DFT results

Compound	Symmetry	observed	Method	Atomic volume [Å³/atom]
S7 Se1 Sn4	Pm	-	PET-MAD-S 1.6+D3(BJ) (machine-learned potential)	23.3
MoP (molybdenum monophosphide)	P6_3/mmc	MoP (P-6m2): volume = 14.35 Å³/atom (diffraction)	DFT-r2SCAN	14.4